r2SCAN run on TiMnGa2 in I4/mmm finished: shear modulus = 26 GPa, Young's modulus = 73 GPa
r2SCAN run on Sc7HfW12O48 in P1 finished: magnetic moment = 0.0 μB per atom
LDA run on Ni6InSi in P4/mmm, (001) surface, no spin finished: surface energy = 2.0 J/m²
HSE06 run on NaAlP2S6 in Fdd2 finished: calculated least direct gap = 3.80 eV
r2SCAN run on AcMg4Ga2 in Cmmm finished: magnetic moment = 0.0 μB per atom
HSE06 run on ordered In0.5Al0.5Sb in P-4m2 finished: calculated band gap = 1.2 eV
r2SCAN+rVV10 run on Co(H2PO2)Cl·H2O in Pbca finished: volume = 11 Å³ per atom; vs experiment: volume = 11.50 Å³/atom (diffraction)
r2SCAN run on ordered Ga0.5Al0.5N in P3m1 finished: density = 4.75 g/cm³, energy above competing phases = 9 meV/atom, cohesive energy = 5.13 eV/atom
r2SCAN run on ZrTi5N2 in P3m1 finished: volume = 14 Å³ per atom
r2SCAN+rVV10 run on In15VSe16S8 in Cm finished: density = 4.20 g/cm³, energy above competing phases = 115 meV/atom, cohesive energy = 3.43 eV/atom
HSE06 run on Gd4Te7 in P-4m2 finished: calculated band gap = 0.0 eV
r2SCAN+rVV10 run on CsSbTe2 in R-3m, (10-11) surface finished: surface energy = 0.2 J/m²